Compound  Space group  System  Method  Remark  Calculated band-gap energy [eV]  experimental value
Mn3STe2  P3m1  lattice fixed to that of Zn3STe2  MS1  -  0.0  -
Sc3Pd2GaSn3  P-6  -  HSE06  -  0.0  -
TiTaMoCo  Imm2  -  SOGGA11  -  0.0  -
Tl3GaAlSb5  Imm2  (010)-plane biaxial strain: -1.6%  PBEsol  -  0.0  -
ScPt2Cd  P4/mmm  -  r2SCAN  -  0.0  -
MgPb3Sn2S6  P3m1  (0001)-plane biaxial strain: -0.5%  r2SCAN  doubtful: the gap is so narrow that the bands may be crossed or inverted  0.1  -
Bi2Ge3O9  P6_3/m  biaxially strained by +1.5% in the (0001) plane, cell otherwise fixed  r2SCAN  -  3.7  -
MnCoB2  Pmc2_1  external pressure of 6 GPa  HISS  -  0.0  -
Li7TaO6  R3  (10-10)-plane biaxial strain: +1%  GW (G0W0@r2SCAN)  -  7.0  -
Ba2UP2O10  C2/m  +2.25% biaxial strain in the (100) plane  HSE06  -  4.3  -
WP2  Cmc2_1  shear strain of +3.6% between the [100] and [001] directions  TM  -  0.0  unstrained WP2 (Cmc21): band gap 0 eV (a metal, no gap)
Cu2BiSbS2H4  Amm2  -  LDA  -  0.0  -
Lu4Pd5In  P4/mmm  -  HSE06  -  0.0  -
Rb3CoH6  Fm-3m  -  LDA  -  1.8  -
ZrNbSe3Te  Pm  -  HSE12s  -  0.0  -
In3P2As  I4/mmm  -  HSE06  -  0.0  -
beta-quartz-type AlPO4  -  biaxially strained by +2% in the (0001) plane, cell otherwise fixed  LDA  -  5.2  unstrained AlPO4 (phase not stated): optical gap 8.1 eV
Ba7ScBi2O2  I4/mmm  lattice fixed to that of Ba7GaBi2O2  r2SCAN  -  0.0  -
InPbBi  Pnma  -  LAK  -  0.0  -
ZnSiO3  Ibam  uniaxially strained by +2% along [001], zero transverse strain  PBEsol  -  3.3  -
AgBiS2  P4mm  -  HSEsol  -  0.4  AgBiS2 (alloy, Fm-3m): band gap 0.98 eV (295 K, UV-Vis-NIR absorption)
Hf3FeRh2  P4/mmm  (001)-plane biaxial strain: +2.4%  MS-B86bl  -  0.0  -
Al6N2P3As  P3m1  -  LAK  doubtful: so small a gap may close between the k-points  0.1  -
Pd3Pt3Ge8  P2/m  P2/m configuration, 100% heteroatomic pairs  PBEsol  -  0.0  -
Ag3TlZrS4  P-43m  -  HSE06  -  2.9  -
TaWSSe3  P-3m1  external pressure of 8 GPa  HSE06+D3(BJ)  -  0.0  -
CeNF  R-3m  on the lattice of ThNF  sX-LDA  -  2.1  -
GeI3  R-3  external pressure of 8 GPa  LDA  -  0.9  -
Al4ZrGeS10  Amm2  (100)-plane biaxial strain: -0.5%  PBEsol  -  0.5  -
URh2Si2  I4/mmm  (110)-plane biaxial strain: +3.6%  HSEsol  -  0.0  -
W2Rh2CoAl5  P-1  P-1 site ordering  r2SCAN  -  0.0  -
C5H10N2Te2  C2/c  -  r2SCANh  -  2.1  -